Computed values

rev-vdW-DF2 gives orthorhombic PbSnAsF (Amm2) a mean atomic volume of 24.5 Å³ per atom.
PBEsol+D3(BJ) gives 2H-SnS2 (P-3m1) (+3% biaxial strain in the (0001) plane) (remark: without LO-TO splitting) an ω_max(Γ) of 314 cm-1. In experiments on unstrained SnS2 (P-3m1), the highest zone-centre phonon is 339 cm⁻¹ (single crystal, room-temperature far-infrared reflectivity).
PBEsol gives tetragonal BaPbSn2O6 (P4/mmm) a mean atomic volume of 13.8 Å³ per atom.
PBE predicts that Fe2SiO4 (Fmm2) has a net magnetic moment μ of 0.00 μ_B/atom.
PBE0@PBE gives monoclinic Ge4S3Se5 (C2) (biaxially strained by +2% in the (001) plane) a calculated lowest direct bandgap of 3.450 eV.
LDA predicts that cubic Ga4PN3 (P-43m) has a mean atomic volume of 13.0 Å³ per atom.
PBE gives Ruddlesden–Popper Ba3Zr2O7 an electron effective mass of 0.51 m_0.
r²SCAN predicts that PbHgS2 (P3m1) has a ΔE_f of -0.30 eV per atom.
PBEsol gives ZnCd3S2Se2 (P3m1) a ΔE_f of -0.61 eV per atom.
PBE+D3(BJ) predicts that As2Se3 (R-3m) has a calculated lowest direct bandgap of 0.165 eV. Experiment gives As2Se3 (phase not stated) a smallest direct gap of 2.2 eV (single crystal, optical absorption and photoconduction).
GLLB-SC predicts that trigonal Ag2LiCl2Br (P3m1) (biaxially strained by +3% in the (0001) plane) (remark: doubtful) has a hole conductivity effective mass (directional harmonic mean) of 1.303 m_0.
r2SCAN+D3(BJ)-ATM gives 2H-TaS2 (pressurized to 6 GPa) a mean atomic volume of 17.9 Å³ per atom. When TaS2 (P63/mmc) at ambient pressure is measured, the volume is 19.18 Å³/atom (diffraction).